sodium platinum iodide (Na2PtI6) [R-3, No. 148], uniaxial strain ε = -3% along [11-20] | rVV10 | mean atomic volume 35 Å3/atom
PtSrTeO6 [P312, No. 149], -3% isotropic strain within the (0001) plane | MACE-MPA-0 (machine-learned potential) | mean atomic volume 14 Å3/atom
SnCdAu2SeTe3 [Cm, No. 8] | hybrid DFT (HSE06) | mean atomic volume 32 Å3/atom
intermetallic Co2RhNi3Mg6 [Immm, No. 71], +1% isotropic strain within the (001) plane | r²SCAN+SOC | mean atomic volume 14 Å3/atom
frankdicksonite (BaF2), -2% isotropic strain within the (001) plane | PET-OMAD-S (machine-learned potential) | mean atomic volume 19 Å3/atom [observed: unstrained BaF2 (Fm-3m): volume 19.86 Å³/atom (diffraction)]
lutetium hafnium carbide (Lu2HfC2) [Immm, No. 71] | rev-vdW-DF2 | mean atomic volume 16 Å3/atom
intermetallic Ta4W [R-3m, No. 166], uniaxial strain ε = -4.5% along [11-20] | hybrid DFT (HSE06) | mean atomic volume 17 Å3/atom
intermetallic La2Au [R-3m, No. 166] | DFT (PBEsol) | mean atomic volume 31 Å3/atom
C49 HfGe2 | DFT (r2SCAN) | mean atomic volume 18 Å3/atom [observed: volume 18.03 Å³/atom (diffraction)]
zirconium iron silicide (ZrFe2Si2) [I4/mmm, No. 139] | DFT (PBEsol) | mean atomic volume 13 Å3/atom
GaIn2PSb2 [P-4m2, No. 115] | PET-OMat-S (machine-learned potential) | mean atomic volume 31 Å3/atom
CdHg3Se2Te2 [Pmm2, No. 25] | PET-OMat-S (machine-learned potential) | mean atomic volume 34 Å3/atom
calcium gold copper phosphide (Ca2AuCuP2) [P-6m2, No. 187], -0.5% isotropic strain within the (10-10) plane | hybrid DFT (HSE06) | mean atomic volume 20 Å3/atom
Mg2BN2Br [C2/c, No. 15], at 8 GPa | CHGNet 0.3.0 (machine-learned potential) | mean atomic volume 14 Å3/atom
scandium aluminum nitride (Sc5AlN6) [P-3m1, No. 164] | PET-OMAD-S (machine-learned potential) | mean atomic volume 11 Å3/atom
MgCaAsCl [R-3m, No. 166], at 1.5 GPa | DFT (LDA) (remark: doubtful: it relaxed to a cell whose proportions differ from the given one's by over 8%) | mean atomic volume 22 Å3/atom
CS2 [R-3c, No. 167], at 4 GPa | rVV10 | mean atomic volume 20 Å3/atom
Ga4B2As3Sb3 [P3m1, No. 156] | hybrid DFT (HSE06) | mean atomic volume 23 Å3/atom
AlIn3P3As [Pmm2, No. 25] | DFT (PBEsol) | mean atomic volume 25 Å3/atom
Cs3RbLi2P2 [Pm], +3% uniaxial strain along [100] | DFT (PBEsol) | mean atomic volume 33 Å3/atom
manganese germanide (Mn2Ge) [P6_3/mmc, No. 194], -1% isotropic strain within the (0001) plane | DFT (r2SCAN) | mean atomic volume 14 Å3/atom
intermetallic Mg4ZnCd3Hg4 [P-43m, No. 215] | DFT (LDA) | mean atomic volume 22 Å3/atom
zirconium molybdenum carbide (ZrMo5C6) [P4/mmm, No. 123] | DFT (r2SCAN) | mean atomic volume 11 Å3/atom
ZrTe [P-6m2], +0.75% uniaxial strain along [11-20] | DFT (r2SCAN) | mean atomic volume 24 Å3/atom [observed: unstrained ZrTe (P-6m2): volume 23.68 Å³/atom (diffraction)]
rubidium lithium iridium iodide (Rb2LiIrI6) [P-3m1, No. 164] | DFT (r2SCAN) | mean atomic volume 39 Å3/atom
In2TeSe [Cm], +3% uniaxial strain along [010] | r²SCAN+D3(BJ) | mean atomic volume 30 Å3/atom
rhombohedral alite (Ca3SiO5) | rigid-ion Morse (force field) | mean atomic volume 14 Å3/atom [observed: volume 13.10 Å³/atom (diffraction)]
intermetallic TaNb2Mo5 [I4/mmm, No. 139], -1.5% isotropic strain within the (001) plane | r²SCAN+SOC | mean atomic volume 16 Å3/atom
sodium beryllium arsenide (NaBeAs) [P-6m2, No. 187] | SCAN | mean atomic volume 19 Å3/atom [observed: NaBeAs (P63/mmc): volume 18.85 Å³/atom (diffraction)]
palladium nickel silicide (PdNiSi4) [R-3m, No. 166] | DFT (LDA) | mean atomic volume 14 Å3/atom
YCN2F [Cmcm, No. 63] | DFT (LDA) | mean atomic volume 11 Å3/atom
silver tantalum oxide (AgTaO3) [C2/m, No. 12] | MACE-MPA-0 (machine-learned potential) | mean atomic volume 15 Å3/atom [observed: AgTaO3 (R3c): volume 12.10 Å³/atom (diffraction)]